| compound | space group | case | functional | remark | energy of formation [eV/atom] | expt. |
|---|---|---|---|---|---|---|
| ScYBiAlO6 | R3 | - | SevenNet-l3i5 (machine-learned potential) | - | -2.69 | - |
| TiCrTe2 | P-3m1 | - | MACE-MPA-0 (machine-learned potential) | doubtful: it relaxed to a cell whose proportions differ from the given one's by over 8% | -0.36 | - |
| HfSn3Se8 | Cmmm | - | PBEsol | - | -0.35 | - |
| Sn2SSeTe2 | P3m1 | - | PBEsol | doubtful: it includes the strain energy of another functional's geometry | -0.07 | - |
| NbSnS3Se | P3m1 | - | PBEsol | doubtful: it includes the strain energy of another functional's geometry | -0.68 | - |
| Sr3PCl3 | Pm-3m | - | PBE+D3 | doubtful: it includes the strain energy of another functional's geometry | -2.12 | - |
| matlockite (PbFCl) | - | - | PBE | - | -1.80 | formation enthalpy -534.7 kJ/mol (298 K) |
| Zn3S2Se | P3m1 | - | PBE | - | -0.79 | - |
| IrTe2 | P-3m1 | - | MS2 | doubtful: it includes the strain energy of another functional's geometry | -0.30 | - |
| NiWO4 | Cmmm | FM state | rev-vdW-DF2 | - | -1.75 | NiWO4 (P2/c): formation enthalpy -1.95 eV/atom (298 K, Kubaschewski's thermochemical tables) |
| RuCoSi4 | R-3m | - | SCAN | doubtful: it includes the strain energy of another functional's geometry | -0.34 | - |
| Ir3Ga | P63/mmc | - | PBEsol | doubtful: it includes the strain energy of another functional's geometry | -0.02 | - |